Calculated properties

WC predicts that ordered Cd₀.₅Zn₀.₅Te (space group R3m) has a conduction-band effective mass of 0.05 m_0.

Experimentally, unstrained Lu2O3 (Ia-3) has a band gap of 5.79 eV (optical spectra). PW91 gives A-type lutetium(III) oxide (space group P-3m1) ((0001) in-plane biaxial strain of +1.5%, no out-of-plane cell relaxation) a calculated minimum direct energy gap of 3.786 eV.

HSE06@PBE gives ordered CaS₀.₅Se₀.₅ (space group P-6m2) a calculated minimum direct energy gap of 3.641 eV.

r2SCAN gives Ga3Al3N3As2P (space group P31m) (-1.2% biaxial strain in the (0001) plane) a density of states within about 0.4 eV of the Fermi energy of 0.096 states/eV per atom, a strain energy E_s of 3.167 meV/atom and a half-trace of the in-plane stress tensor (compression negative) of -2.647 GPa.

In experiments on GaSe (R3m), the band gap is 2.0 eV. GW (G₀W₀@PBE) predicts that gamma-gallium(II) selenide has a calculated VBM–CBM gap of 2.0 eV.

WC gives RuFeS4 (space group P2/m) a calculated minimum direct energy gap of 0.971 eV.

LDA gives Sn₃PO₄F₃ (space group R3) (-1% equibiaxial strain in (0001)) a hole eff. mass (directional harmonic avg.) of 2.472 m_0, a strain energy E_s of 0.466 meV/atom and a half-trace of the in-plane stress tensor (compression negative) of -0.483 GPa.

r2SCAN gives MgMnGe2O6 (space group C2/c) a net spin moment of 0.0 μB/atom.

PBE predicts that cubic calcium ruthenium trioxide has a formation energy of -1.7 eV atom⁻¹.

CHGNet 0.3.0+D3(BJ) (machine-learned potential) predicts that ordered In₀.₇₅Al₀.₂₅N (space group R3m) (+0.8% equibiaxial strain in (0001)) has a mean atomic volume of 14 Å^3/atom.

r2SCAN gives Pd₃IrPt₂Ge₃ (space group Pm) (+3% equibiaxial strain in (010)) a mean atomic volume of 15 Å^3/atom.

SevenNet-0 (machine-learned potential) predicts that Ce₂LaO₃ (space group P-3m1) has an elastic stiffness constant C44 of 63.83 GPa, a Poisson's ratio (Voigt–Reuss–Hill average) of 0.324, an isotropic aggregate V_P of 5.082 km/s, a polycrystalline transverse sound velocity of 2.594 km/s and an elastic Debye temperature θ_D of 342.7 K.